Computed values

Formula  Space group  Functional  Result  expt.
NaOsO3  Pnma  r2SCAN  unit cell dimension a 5.378 angstrom; cell length b 7.558 angstrom; unit-cell edge length c 5.309 angstrom  a = 5.384, b = 7.58, c = 5.328 Å (synchrotron powder XRD, on the paper's own axes)
V  Im-3m  PBE  net spin moment 0.00 Bohr magnetons per atom  -
yttrium orthovanadate (YVO$_4$)  I4$_1$/amd  r2SCANh  static relative permittivity 10.9  static permittivity = 11.03 (polycrystal, microwave TE01δ resonator)
silicon tetraiodide (SiI$_4$)  Pa$\bar{3}$  r2SCAN0  calculated smallest direct band-gap energy E$_g$,dir 4.92 eV  -